{"compound": "hexagonal CaAg6Ga4", "space_group": "P-6m2", "method": "r2SCAN", "lattice constant a [Å]": 7.415, "lattice constant c [Å]": 4.319}
{"compound": "triclinic HfTi2CrC4", "space_group": "P-1", "system": "B_C (next to 2 Cr, 1 Hf and 3 Ti), 1 in 16", "method": "PBEsol", "lattice constant a [Å]": 3.064, "lattice constant b [Å]": 5.276, "lattice constant c [Å]": 5.304, "mean distance from the doped site to its 6 nearest neighbours [Å]": 2.201, "change in volume per atom [%]": 0.446}
{"compound": "tetragonal WCo2Ni", "space_group": "P4/mmm", "system": "Ag_Ni, 1 in 8", "method": "r2SCAN", "lattice constant a [Å]": 3.661, "lattice constant c [Å]": 3.456, "mean distance from the doped site to its 12 nearest neighbours [Å]": 2.607, "change in volume per atom [%]": 1.799}
{"compound": "tetragonal K2UO4", "space_group": "I4/mmm", "system": "vanadium on the uranium site, 20% V", "method": "PBEsol", "lattice constant a [Å]": 4.381, "lattice constant c [Å]": 12.84, "mean distance from the doped site to its 6 nearest neighbours [Å]": 2.142, "change in volume per atom [%]": 0.372}
{"compound": "monoclinic Au16CdCu11Zn4", "space_group": "C2/m", "method": "r2SCAN", "lattice constant a [Å]": 11.63, "lattice constant b [Å]": 11.65, "lattice constant c [Å]": 7.695}
{"compound": "Hg3Zn3SeTe5", "space_group": "Pm", "system": "Sb substituting for Hg (site 2 of 3), 1 in 6", "method": "r2SCAN", "lattice constant a [Å]": 6.315, "lattice constant b [Å]": 4.416, "lattice constant c [Å]": 13.61, "mean distance from the doped site to its 4 nearest neighbours [Å]": 2.990, "change in volume per atom [%]": 2.810}
{"compound": "tetragonal NaAg2Cl3", "space_group": "I4/mmm", "method": "PBEsol", "lattice constant a [Å]": 3.880, "lattice constant c [Å]": 16.41, "density [g/cm³]": 4.639, "mean distance to the nearest neighbour [Å]": 2.715, "mean distance from Na to its 6 nearest neighbours [Å]": 2.758}
{"compound": "YRhZn4", "space_group": "F-43m", "system": "La substituting for Y, 1 in 4", "method": "r2SCAN", "lattice constant a [Å]": 7.234, "mean distance from the doped site to its 16 nearest neighbours [Å]": 3.084, "change in volume per atom [%]": 2.256}
{"compound": "Zr3Ti4N7", "space_group": "R-3m", "system": "V substituting for Zr (site 2 of 2), 16.7% V", "method": "r2SCAN", "lattice constant a [Å]": 3.085, "lattice constant c [Å]": 52.70, "mean distance from the doped site to its 6 nearest neighbours [Å]": 2.117, "change in volume per atom [%]": -2.372}
{"compound": "CaTaNO2", "space_group": "I4/mcm", "method": "HSE06", "lattice constant a [Å]": 5.464, "lattice constant c [Å]": 8.132, "density [g/cm³]": 7.306, "mean distance to the nearest neighbour [Å]": 2.103, "mean distance from Ca to its 8 nearest neighbours [Å]": 2.596}
{"compound": "Heusler YPd2Sn", "method": "r2SCAN", "lattice constant a [Å]": 6.752, "density [g/cm³]": 9.075, "mean distance to the nearest neighbour [Å]": 2.924, "shortest distance between two atoms [Å]": 2.924, "experimental value": "a = 6.702 Å (MnCu2Al type)"}
{"compound": "Ba3Sc2WO9", "space_group": "P-3m1", "method": "r2SCAN", "lattice constant a [Å]": 5.823, "lattice constant c [Å]": 7.149}
{"compound": "IrAl6Si2", "space_group": "P31m", "method": "r2SCAN", "lattice constant a [Å]": 6.657, "lattice constant c [Å]": 3.746}
{"compound": "rhombohedral RbK2SbBr6", "space_group": "R3", "method": "r2SCAN", "lattice constant a [Å]": 8.138, "lattice constant c [Å]": 20.93}
{"compound": "hexagonal V5P3", "space_group": "P63/mcm", "method": "r2SCAN", "lattice constant a [Å]": 6.910, "lattice constant c [Å]": 4.780}
{"compound": "Ru2Cl5Br", "space_group": "Amm2", "system": "Te substituting for Cl (site 1 of 3), 1 in 20", "method": "r2SCAN+D3(BJ)", "lattice constant a [Å]": 5.675, "lattice constant b [Å]": 10.50, "lattice constant c [Å]": 6.257, "mean distance from the doped site to its 2 nearest neighbours [Å]": 2.517, "change in volume per atom [%]": 0.482}
{"compound": "monoclinic YPd4Zn8", "space_group": "C2/m", "method": "r2SCAN", "lattice constant a [Å]": 10.23, "lattice constant b [Å]": 8.675, "lattice constant c [Å]": 5.417}
{"compound": "tetragonal KAcCl4", "space_group": "P4/mmm", "system": "Na_K, 25% Na", "method": "HSE06", "lattice constant a [Å]": 4.985, "lattice constant c [Å]": 7.333, "mean distance from the doped site to its 8 nearest neighbours [Å]": 3.126, "change in volume per atom [%]": -2.141}
{"compound": "triclinic HfSSe", "space_group": "P-1", "method": "r2SCAN+D3(BJ)", "lattice constant a [Å]": 6.378, "lattice constant b [Å]": 7.093, "lattice constant c [Å]": 7.093}
{"compound": "rhombohedral HgZn5S4Te2", "space_group": "R3", "method": "PBEsol", "lattice constant a [Å]": 6.935, "lattice constant c [Å]": 19.78}
{"compound": "tetragonal ordered ZnSn0.5Si0.5As2", "space_group": "I-4", "system": "Cu_Zn (site 1 of 2), 1 in 8", "method": "r2SCAN", "lattice constant a [Å]": 5.702, "lattice constant c [Å]": 11.40, "mean distance from the doped site to its 4 nearest neighbours [Å]": 2.370, "change in volume per atom [%]": -0.771}
{"compound": "lapieite (CuNiSbS3)", "method": "r2SCAN", "lattice constant a [Å]": 4.907, "lattice constant b [Å]": 7.441, "lattice constant c [Å]": 12.32, "density [g/cm³]": 5.022, "mean distance to the nearest neighbour [Å]": 2.276, "shortest distance between two atoms [Å]": 2.212, "experimental value": "a = 4.9, b = 7.422, c = 12.508 Å (X-ray diffraction, on the paper's own axes), density = 4.966 g/cm³ (lapieite, calculated from X-ray cell)"}
{"compound": "tetragonal MgIn2Po4", "space_group": "I-4", "system": "Cd_Mg, 1 in 5", "method": "r2SCAN", "lattice constant a [Å]": 6.487, "lattice constant c [Å]": 12.93, "mean distance from the doped site to its 4 nearest neighbours [Å]": 2.938, "change in volume per atom [%]": 0.098}
{"compound": "cubic Nb6RhAu", "space_group": "Pm-3", "method": "r2SCAN", "lattice constant a [Å]": 5.182}